DFT results

| formula | symmetry | system | experiment | method | remark | result |
|---|---|---|---|---|---|---|
| cubic CoFe | Fd-3m, #227 | - | CoFe (Pm-3m): bulk modulus 188 GPa (300 K) | DFT-r2SCAN | - | bulk modulus B 199 GPa |
| monoclinic ordered GeTe0.75S0.25 | P2/c, #13 | - | - | r2SCAN+rVV10 | - | calculated minimum direct energy gap 0.48 eV |
| orthorhombic cobalt dititanate | Cmcm, #63 | - | - | r2SCAN+U | - | formation enthalpy -2.8 eV atom⁻¹ |
| orthorhombic Cd3CaO4 | Cmmm, #65 | - | - | DFT-r2SCAN | - | total magnetic moment per atom 0.0 Bohr magnetons per atom |
| orthorhombic ordered In0.2Al0.8Sb | Imm2, #44 | - | - | r2SCAN+rVV10 | - | total magnetic moment per atom 0.0 Bohr magnetons per atom |
| BiScO3 | R3c | - | - | DFT-HSE06 | - | calculated minimum direct energy gap 4.49 eV; mass per unit volume 7.19 g cm⁻³; E_hull (compound itself excluded from the hull) 37 meV per atom |
| monoclinic bismuth diselenide (31-2) | C2/m, #12 | - | - | r2SCAN+rVV10 | - | surface energy per unit area 0.5 J/m^2 |
| LiZnSb | F-43m | - | - | AFQMC on cohesion (with the RPA's size correction) | - | cohesive energy from auxiliary-field quantum Monte Carlo 2.39 eV atom⁻¹; relative correlation contribution to the cohesive energy 52 % |
| CaPd3O4 | Pm-3n | - | band gap 0.25 eV (cubic NaPt3O4-type, ceramic, transport measurements) | DFT-HSE06 | - | calculated bandgap 0.3 eV |
| tetragonal gadolinium ditelluride | P4/nmm, #129 | - | - | DFT-r2SCAN | - | G 28 GPa; Young's modulus 72 GPa |
| rhombohedral InGeSe | R-3m, #166 | - | - | r2SCAN+rVV10 | - | bulk modulus B 35 GPa |
| orthorhombic W13Ta3 | Amm2, #38 | - | - | DFT-r2SCAN | - | formation enthalpy -0.1 eV atom⁻¹ |
| LaNiAs2 | P4/nmm | (112) surface, no spin | - | r2SCAN+rVV10 | - | surface energy per unit area 1.1 J/m^2 |
| monoclinic Mg2Si5N8 | Cc, #9 | - | - | r2SCAN+rVV10 | - | mean atomic volume 11 Å³/atom |
| alpha-NaMnO2 | C2/m | - | ordered moment 2.92 μB (for Mn, neutron powder diffraction) | r2SCAN+U+rVV10 | - | largest local moment 3.32 Bohr magnetons; Js 0.00 T; FM stabilisation energy against the most favourable competing order -50 meV per magnetic atom |
| orthorhombic RuY3 | Pnma, #62 | - | - | DFT-r2SCAN | - | mean atomic volume 27 Å³/atom |
| triclinic C11H15BF2 (01-1) | P-1, #2 | - | - | r2SCAN+rVV10 | - | surface energy per unit area 0.1 J/m^2 |
| rhombohedral Al2ScCON | R3m, #160 | - | - | DFT-HSE06 | - | bulk modulus calculated with the HSE06 hybrid functional 194.9 GPa; HSE06 shear modulus G 134 GPa; E (HSE06) 327 GPa |
| MgIn2SnN4 | I-42m | - | - | GW (G0W0 from HSE06) | - | calculated bandgap 1.7 eV |
| tetragonal BiSr2 (110) | I4/mmm, #139 | - | - | r2SCAN+rVV10 | perhaps lowered by a distortion | surface energy per unit area 0.5 J/m^2 |
| rhombohedral TlAlC2O6 | R-3, #148 | - | - | DFT-r2SCAN | - | mass per unit volume 4.81 g cm⁻³; E_hull (compound itself excluded from the hull) -46 meV per atom; atomization energy per atom 5.65 eV atom⁻¹ |
| hexagonal V2Ti3Si3 | P63/mcm, #193 | - | - | DFT-r2SCAN | - | bulk modulus B 161 GPa |
| defect chalcopyrite cadmium indium telluride (101) | - | - | - | r2SCAN+rVV10 | - | surface energy per unit area 0.5 J/m^2 |
| tetragonal CdRu2Y3 | P4/mmm, #123 | - | - | derived from ABINIT (r2SCAN) and from the RPA on formation and cohesion (on r2SCAN's orbitals) | - | RPA–DFT formation energy discrepancy 0.041 eV atom⁻¹ |